Computed values

rhombohedral potassium lanthanum sulfide (space group R-3m, No. 166) ((0001)-plane biaxial strain: +1.5%) was studied in PET-OMAD-S (machine-learned potential) (remark: without LO-TO splitting), where its maximum zone-center phonon frequency (no LO-TO splitting) equals 216 cm^-1.

TiZrC2 (space group I41/amd) was studied in r²SCAN (remark: without LO-TO splitting), where its maximum zone-center phonon frequency (no LO-TO splitting) equals 614 cm^-1.

Within GGA-PBEsol, fluorite-type barium dichloride (remark: without LO-TO splitting) is found to have a maximum zone-center phonon frequency (no LO-TO splitting) of 163 cm^-1.

Within GGA-PBEsol, tetragonal CsBr2F (space group P4/mmm, No. 123) ((001)-plane biaxial strain: +2%) (remark: without LO-TO splitting) is found to have a maximum zone-center phonon frequency (no LO-TO splitting) of 274 cm^-1.

Within PET-OMAD-S (machine-learned potential), tetragonal GaAl3N4 (space group P-4m2, No. 115) (+1% axial strain in the [001] direction) (remark: without LO-TO splitting) is found to have a maximum zone-center phonon frequency (no LO-TO splitting) of 804 cm^-1.

Within GGA-PBEsol, tetragonal Ti2HfC3 (space group I4/mmm, No. 139) (remark: without LO-TO splitting) is found to have a maximum zone-center phonon frequency (no LO-TO splitting) of 677 cm^-1.

Within GGA-PBEsol, rhombohedral potassium metaniobate (space group R3m, No. 160) (+0.5% axial strain in the [0001] direction) (remark: without LO-TO splitting) is found to have a maximum zone-center phonon frequency (no LO-TO splitting) of 572 cm^-1. When unstrained KNbO3 (R3m) is measured, the highest zone-centre phonon is 600 cm⁻¹ (A1(TO) frequency).

gray tin (elemental tin) (under 4 GPa pressure) was studied in AM05 (remark: without LO-TO splitting), where its maximum zone-center phonon frequency (no LO-TO splitting) equals 203 cm^-1. When Sn (alpha-Sn, diamond structure, Fd-3m) is measured, the highest zone-centre phonon is 197 cm⁻¹ (film, Raman spectroscopy).

Rb2PtC2 (space group P-3m1) (+1.5% biaxial strain in the (0001) plane) was studied in GGA-PBEsol (remark: without LO-TO splitting), where its maximum zone-center phonon frequency (no LO-TO splitting) equals 1785 cm^-1. Measurements on unstrained Rb2PtC2 (P-3m1) find a highest zone-centre phonon of 1833 cm⁻¹ (powder, Raman).

Within GGA-PBEsol, c-boron monoarsenide (remark: without LO-TO splitting) is found to have a maximum zone-center phonon frequency (no LO-TO splitting) of 691 cm^-1. When it is measured, the highest zone-centre phonon is 697.7 cm⁻¹ (zinc blende, single crystal, Raman spectroscopy).

cubic CaTl3 (space group Pm-3m, No. 221) was studied in GGA-PBEsol (remark: without LO-TO splitting), where its maximum zone-center phonon frequency (no LO-TO splitting) equals 145 cm^-1.

Sn2GeSi (space group P-4m2) was studied in LDA (remark: without LO-TO splitting), where its maximum zone-center phonon frequency (no LO-TO splitting) equals 349 cm^-1.

trigonal Zr2NbCN2 (space group P-3m1, No. 164) was studied in SevenNet-0 (machine-learned potential) (remark: without LO-TO splitting), where its maximum zone-center phonon frequency (no LO-TO splitting) equals 513 cm^-1.

heazlewoodite-type nickel subselenide was studied in GGA-PBEsol (remark: without LO-TO splitting), where its maximum zone-center phonon frequency (no LO-TO splitting) equals 285 cm^-1.

rhombohedral Ta2Re3 (space group R-3m, No. 166) was studied in PET-OMat-S (machine-learned potential) (remark: without LO-TO splitting), where its maximum zone-center phonon frequency (no LO-TO splitting) equals 191 cm^-1.

Within GGA-PBEsol, elpasolite caesium silver bismuth chloride (remark: without LO-TO splitting) is found to have a maximum zone-center phonon frequency (no LO-TO splitting) of 274 cm^-1. In experiments on it, the highest zone-centre phonon is 280 cm⁻¹ (single crystal, Raman spectroscopy at 532 nm).

LiPdAl2 (space group Fm-3m) was studied in GGA-PBEsol (remark: without LO-TO splitting), where its maximum zone-center phonon frequency (no LO-TO splitting) equals 434 cm^-1.

Within PET-OMAD-S (machine-learned potential), orthorhombic osmium(IV) sulfide (space group Pnnm, No. 58) (remark: without LO-TO splitting) is found to have a maximum zone-center phonon frequency (no LO-TO splitting) of 500 cm^-1.

tetragonal AgMo3 (space group P4/mmm, No. 123) was studied in GGA-PBE (remark: without LO-TO splitting), where its maximum zone-center phonon frequency (no LO-TO splitting) equals 249 cm^-1.

Within GGA-PBE, RhAl3 (space group Pm-3m) (remark: without LO-TO splitting) is found to have a maximum zone-center phonon frequency (no LO-TO splitting) of 355 cm^-1.

Mo2ZrTiN4 (space group P4mm) was studied in GGA-PBEsol (remark: without LO-TO splitting), where its maximum zone-center phonon frequency (no LO-TO splitting) equals 625 cm^-1.

Within GGA-PBEsol, Sr2InTaO6 (space group I4/m) (remark: without LO-TO splitting) is found to have a maximum zone-center phonon frequency (no LO-TO splitting) of 817 cm^-1.

Within GGA-PBEsol, hexagonal osmium (space group P63/mmc, No. 194) (under 3 GPa pressure) (remark: without LO-TO splitting) is found to have a maximum zone-center phonon frequency (no LO-TO splitting) of 227 cm^-1.

Within GGA-PBEsol, Heusler TiCu2In (remark: without LO-TO splitting) is found to have a maximum zone-center phonon frequency (no LO-TO splitting) of 218 cm^-1.

Within GGA-PBEsol, fluorite calcium difluoride (remark: without LO-TO splitting) is found to have a maximum zone-center phonon frequency (no LO-TO splitting) of 319 cm^-1. In the lab, it shows a highest zone-centre phonon of 323 cm⁻¹ (fluorite, single crystal, 300 K, Raman spectroscopy).

Within PET-OMAD-S (machine-learned potential), zinc-blende InAs (space group F-43m) (at 3 GPa) (remark: without LO-TO splitting) is found to have a maximum zone-center phonon frequency (no LO-TO splitting) of 223 cm^-1. When InAs (F-43m) at ambient pressure is measured, the highest zone-centre phonon is 215 cm⁻¹ (polycrystal, far-infrared reflectivity).

tetragonal NaSn (space group P4/mmm, No. 123) was studied in GGA-PBEsol (remark: without LO-TO splitting), where its maximum zone-center phonon frequency (no LO-TO splitting) equals 180 cm^-1.

Within EAM (force field), AgCu2Al (space group P-3m1) (remark: without LO-TO splitting) is found to have a maximum zone-center phonon frequency (no LO-TO splitting) of 265 cm^-1.

Within GGA-PBEsol, hexagonal carborundum (space group P-6m2, No. 187) (remark: without LO-TO splitting) is found to have a maximum zone-center phonon frequency (no LO-TO splitting) of 887 cm^-1. Experimentally, SiC (3C (zinc blende), F-43m) has a highest zone-centre phonon of 797.5 cm⁻¹ (292 K, FTIR reflectance).

Within GGA-PBEsol, tetragonal Mo3Ru2Al (space group P4/mmm, No. 123) (remark: without LO-TO splitting) is found to have a maximum zone-center phonon frequency (no LO-TO splitting) of 341 cm^-1.

Within GGA-PBEsol, wurtzite ZnS (space group P63mc) (+1.6% biaxial strain in the (0001) plane) (remark: without LO-TO splitting) is found to have a maximum zone-center phonon frequency (no LO-TO splitting) of 334 cm^-1. As measured, unstrained ZnS (F-43m) has a highest zone-centre phonon of 278 cm⁻¹ (at 16 K, by Raman scattering).

rhombohedral B2PSb (space group R3m, No. 160) ((0001)-plane biaxial strain: +3%) was studied in rev-vdW-DF2 (remark: without LO-TO splitting), where its maximum zone-center phonon frequency (no LO-TO splitting) equals 728 cm^-1.